| Compound | Space group | expt. | Method | Result |
|---|---|---|---|---|
| Ce$_{2}$W$_{9}$O$_{28}$ | I4/mmm | - | DFT (r2SCAN) | formation energy per atom -2.5 eV atom⁻¹ |
| AsI$_{3}$ (arsenic triiodide) | C2/c | AsI3 (D0_5, trigonal, R-3): formation enthalpy = -58.2 kJ/mol (298 K) | r²SCAN+D4 | formation energy per atom -0.2 eV atom⁻¹ |
| LiIrS2 | P-3m1 | - | r²SCAN+rVV10 | calculated VBM–CBM gap 1.4 eV |
| Ba$_{3}$P$_{2}$Se$_{8}$ | P$\bar{3}$m1 | - | r²SCAN+rVV10 | V/N 29 Å³/atom |
| CuNi$_{2}$TeO$_{6}$ | P$\bar{1}$ | - | DFT (r2SCAN) | formation energy per atom -1.1 eV atom⁻¹ |
| Cs2AuAlF6 | I4/mmm | - | DFT (r2SCAN) | formation energy per atom -2.9 eV atom⁻¹ |
| ordered InTe$_{0.5}$S$_{0.5}$ | R3m | - | hybrid DFT (HSE06) | calculated VBM–CBM gap 0.9 eV |
| Pb3Al3SbSi2O14 | P321 | - | r²SCAN+rVV10 | V/N 13 Å³/atom |
| LiMoF$_{4}$ | Pbcn | - | r²SCAN+U | calculated VBM–CBM gap 4.3 eV |
| NaPr2RuO6 | P21/c | - | DFT (r2SCAN) | mass density 6.36 g/cm^3; ΔE vs. competing phases -38 meV per atom |
| CoV$_{2}$O$_{6}$ (cobalt metavanadate) | I4/mmm | CoV2O6 (P-1): saturation moment per atom = 0.3222 μB (powder, in a saturating field, 2 K, magnetisation isotherm) | r²SCAN+U | magnetic moment per atom 0.0 μB per atom |
| RbHgF$_{3}$ | P4/mmm | RbHgF3 (Pm-3m): volume = 17.86 Å³/atom (diffraction) | DFT (r2SCAN) | V/N 18 Å³/atom |